First-principles data

formula  symmetry  case  theory  remark  calculated energy gap [eV]  expt.
Sn2Ge2Se2STe  Pm  -  DFT-LDA  -  0.29  -
Bi2InSbTe3Se3  Cm  -  HSE06@PBE  -  0.41  -
WMoC (tungsten molybdenum carbide)  P2_12_12  -  DFT (PBE)  -  0.00  -
WMoO4 (tungsten molybdenum oxide)  Cmmm  -  DFT (r2SCAN)  -  0.00  -
MgZnGeSiO6  R3  -  GW (G₀W₀@PBE)  -  5.52  -
Ca2AgSi  -  (010) film, about 8 Å thick (on the ordered crystal's own axes), with Hg for the outermost Ag  DFT (PBE)  -  0.00  -
B4N3P  R-3m  -  DFT (r2SCAN)  -  2.93  -
SnAsSe3  R-3  free-standing 2D crystal, 2 layers  HSE06@PBE  -  0.80  -
AlB3P2As2  R3m  -  DFT-LDA  -  0.15  -
Ga3AlO6 (gallium aluminum oxide)  R3  -  DFT (PBE)  -  3.04  Al0.5Ga1.5O3 (alloy, monoclinic beta, C2/m): band gap 5.15 eV (film, XPS energy loss onset)
SnScSe2I  I-4m2  -  DFT (PBE)  -  0.69  -
B3 magnesium telluride  -  -  revPBE  -  2.61  band gap 3.5 eV (quoted in the Experimental column of Table 1)
GeSb2Se2Te2  R3m  free-standing 2D crystal, 2 layers  hybrid DFT (HSE06)  doubtful: the gap is so narrow that the bands may be crossed or inverted  0.09  -
CuNiTe2 (copper nickel telluride)  -  (10-10)-oriented slab, about 7 Å thick, with S for the outermost Te  DFT (PBE)  -  0.00  -
SnHfSi2O8  P-1  -  LAK  -  3.60  -
zinc-blende aluminum arsenide  F-43m  (110) slab, 4.1 Å film  DFT (PBEsol)  -  1.88  bulk AlAs (F-43m): band gap 2.2 eV (298 K)
Ga2AlN3 (gallium aluminum nitride)  P3m1  (11-20) slab, 9.5 Å film  hybrid DFT (HSE06)  -  2.96  Ga2AlN3 (alloy, P63mc): band gap 4.09 eV (film, photoluminescence peak)
intermetallic AlCo  P-6m2  (11-20) slab, 4.1 Å film  DFT (PBEsol)  -  0.00  bulk AlCo (Pm-3m): band gap 0 eV (metallic, no gap)
Sc3GaN4 (scandium gallium nitride)  C2/m  -  DFT-LDA  -  0.46  -
Mo3SeS5  -  free-standing 2D crystal  hybrid DFT (HSE06)  -  2.12  -
strontium telluride (SrTe)  -  (001)-oriented slab, about 13 Å thick, with Sn for the outermost Sr  HSE06@PBE  -  1.08  -
WMoS4 (tungsten molybdenum sulfide)  Pmmn  -  PBE+D3(BJ)  -  0.81  WMoS4 (alloy, P63/mmc): band gap 1.4 eV (photoluminescence at ambient conditions)
YLuCl6 (yttrium lutetium chloride)  C2  free-standing 2D crystal, 1 layer  HSE06@PBE  -  6.69  -
YSc2N3 (yttrium scandium nitride)  Immm  -  DFT (PBE)  -  0.00  -
marcasite-type iron diselenide  -  -  DFT (PBEsol)  doubtful  0.30  band gap 1.0 eV (orthorhombic)
delafossite CuLaO2  -  (11-20) slab, 5.7 Å film  hybrid DFT (HSE06)  -  3.01  -
ZnAl2Se4  I-4  -  HSE06@PBE  -  3.03  band gap 3.52 eV (13 K, optical energy gap)
TiGeN2O  Cc  -  revPBE  -  2.66  -
Ba2CuO3 (barium copper oxide)  Immm  -  PBE+D3(BJ)  -  0.00  -
Bi4Te3SSe2  Pm  -  optB88-vdW  -  0.57  -
zinc-blende aluminum phosphide  F-43m  -  TPSS  -  1.61  band gap 2.42 eV (zincblende, 300 K, indirect)
sodium thiophosphate (Na3PS4)  -  (001)-oriented slab, about 14 Å thick (on the ordered crystal's own axes), with Te for the outermost S  HSE06@PBE  -  2.57  -